crystal & symmetry & case & functional & remark & result & observed \\
\hline
MgSnP2O8 & C2/m & - & r2SCAN meta-GGA & - & onset of the high-absorption region (α ≥ 10/μm) 5.540 eV; reflectivity at 589 nm 6.851 %; n at 589 nm 1.709; optical extinction coefficient at a wavelength of 589 nm 0.000; n at 193 nm 1.872; optical extinction coefficient at a wavelength of 193 nm 0.220 & - \\
Ba$_{2}$SrAg$_{6}$ & No. 162 & neutral strontium-on-barium antisite (SrBa), vs. pure elements, 27 atoms/cell & r2SCAN meta-GGA & - & energy of formation 0.05 eV & - \\
Y$_{2}$GeSb (0 0 1) & No. 63 & film 8.2 angstroms in thickness & PET-OMAD-S (machine-learned potential) & - & specific surface energy 1.04 J/m^2 & - \\
Ir$_{3}$Cu$_{4}$Al$_{3}$ (1 0 0) & No. 10 & film 5.6 angstroms in thickness & r2SCAN+SOC & - & work function φ 4.60 eV & - \\
Sn$_{4}$AsSeS$_{2}$ & No. 10 & neutral arsenic-on-selenium antisite (AsSe), vs. pure elements, 32 atoms/cell & r2SCAN+rVV10 & - & energy of formation 0.78 eV & - \\
Fr$_{2}$Cs$_{2}$CuBr$_{3}$ & No. 65 & - & HSE06 hybrid DFT & - & formation energy from the elements -1.33 eV/atom & - \\
GdCuOSe & No. 129 & - & SevenNet-0 (machine-learned potential) & - & formation energy from the elements -1.98 eV/atom & - \\
Zr$_{3}$NiIrPdAl$_{3}$ & No. 174 & - & DFT-LDA & - & calculated band gap E$_{g}$ 0.00 eV & - \\
Co2PtNi2 & R-3m & - & DFT (PBEsol) & - & C$_{13}$ 131.2 GPa; C$_{33}$ 418.2 GPa; C$_{44}$ 97.90 GPa; maximum atom-resolved spin moment 1.796 μB; Poisson's ratio (Voigt–Reuss–Hill average) 0.290; polycrystalline longitudinal sound velocity 5.665 km s⁻¹ & - \\
CaTi2O4-type magnesium aluminate & - & gallium dopant on an aluminum site (GaAl), 1-in-20 replacement & TPSSh & - & calculated largest gap near E$_{F}$ 6.164 eV; calculated E$_{LUMO}$ − E$_{HOMO}$ 6.164 eV & - \\
Sr$_{4}$Cu$_{2}$O$_{4}$BrClI$_{2}$ & No. 38 & - & HSE06 hybrid DFT & doubtful & calculated band gap E$_{g}$ 1.27 eV & - \\
CsTiTe$_{2}$ & No. 15 & - & sX-LDA & - & calculated band gap E$_{g}$ 1.78 eV & - \\
K$_{2}$TlInO$_{4}$ & No. 10 & neutral vacancy on the thallium sublattice (VTl), vs. pure elements, 32 atoms/cell & BLYP+D3(BJ) & doubtful: it includes the strain energy of another functional's geometry & energy of formation 6.22 eV & - \\
Ta$_{8}$Nb$_{5}$ & No. 2 & - & DFT (PBEsol) & - & density of states N(E) averaged over approximately E$_{F}$ ± 0.4 eV 1.308 states/eV per atom & - \\
Ba2La2CoTe2O12 & R-3 & - & MACE-MPA-0 (machine-learned potential) & - & mean atomic volume 14.2 Å³ per atom & - \\
NaMn$_{3}$O$_{6}$ (0 1 0) & No. 12 & film 12.6 angstroms in thickness & HISS & - & E$_{vac}$ − E$_{CBM}$ 3.50 eV & - \\
YTiNbIr2 & I-4m2 & (100) surface, 4.3 Å film & MS-PBEl & - & work function φ 3.80 eV & - \\
Ga$_{8}$Te$_{5}$Se$_{2}$S & No. 6 & - & rev-vdW-DF2 & - & formation energy from the elements -0.41 eV/atom & - \\
FeRhPd & No. 129 & - & HSE06 hybrid DFT & - & density of states N(E) averaged over approximately E$_{F}$ ± 0.2 eV 0.468 states/eV per atom; spin polarization P close to the Fermi level -44.42 %; maximum atom-resolved spin moment 3.594 μB & - \\
Bi$_{3}$AsSe$_{3}$ (0 1 0) & No. 11 & film 4.2 angstroms in thickness & DFT (PBEsol) & - & calculated min. direct gap 0.830 eV & - \\
SnGeSSe3 & P21/m & sheet, 2 layers & HSE12s & doubtful: differences from other cells or methods may come from unequal k-meshes, smearings or other settings & calculated min. direct gap 1.044 eV & - \\
Ba$_{2}$MgF$_{6}$ & - & thin (100)-oriented layer, thickness t ≈ 8 Å (ordered-cell indices), Br substitution at the outermost F sites & HISS & - & E$_{vac}$ − E$_{CBM}$ 1.84 eV & - \\
PtCo$_{2}$CuAl$_{4}$ & No. 139 & - & r2SCAN meta-GGA & - & theoretical density 7.906 g/cm3; nearest-neighbor distance averaged over all atoms 2.548 angstrom; a-axis lattice constant 5.797 angstrom; unit-cell parameter c 6.054 angstrom; average bond length from Cu to its 8 closest atoms 2.548 angstrom; average bond length from Co to its 8 closest atoms 2.548 angstrom & - \\
InS & - & Sn substituting for In in a sheet, 1 in 18 & r2SCAN meta-GGA & - & a-axis lattice constant 3.906 angstrom; thickness between the outermost atoms 5.224 angstrom; ⟨d⟩ from the doped site to its 4 NNs 2.682 angstrom; per-atom area change ΔA/A$_{0}$ 0.944 % & - \\
SnGe3 & C2 & neutral Ge vacancy (site 3 of 5), 36-atom cell, Sn-rich & HSE06 hybrid DFT & doubtful: it includes the strain energy of another functional's geometry & energy of formation 2.69 eV & - \\
Cs2PtI2Br2 & Pmm2 & - & DFT (PBEsol) & - & formation energy from the elements -1.21 eV/atom & - \\
BaSn$_{2}$Te$_{3}$ (1 0 0) & No. 15 & film 14.0 angstroms in thickness & DFT-LDA & - & IP 5.55 eV & - \\
Hf2Pt2AlSb & I-42d & (110) surface, 6.6 Å film & r2SCAN meta-GGA & - & nearest-neighbor distance averaged over all atoms 2.602 angstrom; extent of the slab's atomic coordinates along the surface normal 4.832 angstrom; minimum nearest-neighbour distance 2.521 angstrom & - \\
Hf$_{2}$ZrTiN$_{4}$ & No. 156 & - & DFT (PBEsol) & - & bulk modulus 274 GPa & - \\
Zr$_{5}$Te$_{4}$ & No. 87 & calcium dopant on a zirconium site (CaZr) (12-fold site), 1-in-15 replacement & DFT (PBEsol) & - & substitutional energy 1.34 eV & - \\
Hg$_{2}$Zn$_{3}$STe$_{4}$ & No. 8 & - & r2SCAN meta-GGA & - & mean atomic volume 29.3 Å³ per atom & - \\
bismuth tantalate (BiTaO$_{4}$) & No. 2 & - & RS-DDH & - & calculated largest gap near E$_{F}$ 4.392 eV; calculated E$_{LUMO}$ − E$_{HOMO}$ 4.392 eV & band gap 2.77 eV (powder, UV-visible diffuse reflectance) \\